First-principles data

Q: What does PBE0@PBE give for GeSiC2 (space group #25)?
A: The theoretical E_gap is 2.93 eV.

Task: estimate the WC result for a sheet of ZrSnS2Se2.
Answer: theoretical E_gap 0.00 eV

Task: estimate the HSE06 hybrid DFT result for Nb2TiVO8 (space group #8) ((001) in-plane biaxial strain of -2.4%).
Answer: theoretical E_gap 0.00 eV

Q: What does r2SCAN meta-GGA give for Pt6Ge2Si (space group #189) (uniaxial [1-100] strain of +2%, laterally clamped)?
A: The theoretical E_gap is 0.00 eV.

Q: What does DFT (PBEsol) give for β-Li2SO4 (uniaxially strained by -0.75% along [010])?
A: The theoretical E_gap is 6.14 eV.

Task: estimate the PBE0@PBE result for AlBiO4 (space group #82).
Answer: theoretical E_gap 3.96 eV

Task: estimate the HSE06@PBE result for wurtzite CdSe (space group #186) (uniaxially strained by +1.5% along [0001]).
Answer: theoretical E_gap 1.40 eV
When unstrained CdSe (hexagonal, P63mc) is measured, the band gap is 1.74 eV.

Q: What does vdW-DF give for Y4MgZnSe8 (space group #216) (at 1 GPa)?
A: The theoretical E_gap is 0.84 eV.

Q: What does r2SCAN meta-GGA give for TaRuS4 (space group P21/c) (at 5 GPa)?
A: The theoretical E_gap is 0.00 eV.

Task: estimate the GW (G0W0@PBE) result for 2H-GaP.
Answer: theoretical E_gap 2.12 eV
Experimentally, GaP (wurtzite, P63mc) has a band gap of 2.13 eV (nanostructure, 4 K).

Task: estimate the DFT (PBE) result for NbMo3S8 (space group #187).
Answer: theoretical E_gap 0.00 eV

Q: What does HSE06 hybrid DFT give for CdZnO2 (space group P3m1) (-2.25% biaxial strain in the (0001) plane, other dimensions held)?
A: The theoretical E_gap is 1.46 eV.

Task: estimate the LAK result for LuYTa2O8 (space group C2).
Answer: theoretical E_gap 4.78 eV

Task: estimate the GFN1-xTB (tight binding) result for a sheet of WSSe (under an in-plane biaxial strain of +1.5%).
Answer: theoretical E_gap 1.81 eV

Q: What does DFT (PBEsol) give for MgCu3O4 (space group P-43m) (at 4 GPa)?
A: The theoretical E_gap is 0.00 eV.

Task: estimate the DFT (PBEsol) result for CaO2 (space group I4/mmm) (on the lattice of SrO2).
Answer: theoretical E_gap 2.55 eV

Task: estimate the HSE06@PBE result for a sheet of Sn2CO2 (+1.5% biaxial strain in its plane).
Answer: theoretical E_gap 2.10 eV

Q: What does GLLB-SC give for 2H-WTe2?
A: The theoretical E_gap is 1.28 eV.
As measured, WTe2 (1T' monolayer, Pmn21) has a band gap of 0.06 eV (monolayer, film, doped, ARPES).

Q: What does rSCAN give for InBN2 (space group #160)?
A: The theoretical E_gap is 1.17 eV.

Q: What does DFT (PBEsol) give for Zr3Si5C4Ge4 (space group #6)?
A: The theoretical E_gap is 0.00 eV.

Q: What does DFT (PBE) give for rhombohedral AgBiSe2 (space group #166) ((10-10) in-plane biaxial strain of +0.8%) (remark: doubtful: the gap is so narrow that the bands may be crossed or inverted)?
A: The theoretical E_gap is 0.13 eV.
When unstrained AgBiSe2 (P-3m1) is measured, the band gap is 0.6 eV (at an unstated temperature).

Task: estimate the LAK result for NaH2As3O9 (space group #2).
Answer: theoretical E_gap 3.83 eV

Task: estimate the HSE06@PBE result for MgZn3O4 (space group #156).
Answer: theoretical E_gap 2.99 eV
In experiments on MgZn3O4 (alloy, P63mc), the band gap is 3.83 eV (film, optical absorption).

Q: What does r2SCAN+rVV10 give for PdAuAg2 (space group #25)?
A: The theoretical E_gap is 0.00 eV.

Q: What does LAK give for ε-Ag3Sn?
A: The theoretical E_gap is 0.00 eV.
In experiments on it, the band gap is 0 eV (a metal, no gap).

Q: What does vdW-DF-cx give for SnMgO2 (space group #99)?
A: The theoretical E_gap is 1.47 eV.

Task: estimate the GW (G0W0@LDA) result for gamma-CuBr ((001) in-plane biaxial strain of +3%).
Answer: theoretical E_gap 1.33 eV
Experiment gives unstrained CuBr (zinc blende, F-43m) a band gap of 3.05 eV (298 K).

Task: estimate the DFT (PBE) result for NaScBi2P2 (space group #6).
Answer: theoretical E_gap 0.00 eV

Task: estimate the GLLB-SC result for BaPbZr2O6 (space group Amm2).
Answer: theoretical E_gap 6.38 eV

Q: What does HSE06@PBE give for CsCaI2Br (space group #47) ((001) in-plane biaxial strain of +2%)?
A: The theoretical E_gap is 4.63 eV.

Task: estimate the SCAN result for WMo3S8 (space group Pmm2) (-0.75% biaxial strain in the (010) plane).
Answer: theoretical E_gap 1.03 eV

Q: What does DFT (PBE) give for ZrGeO4 (space group #26)?
A: The theoretical E_gap is 2.10 eV.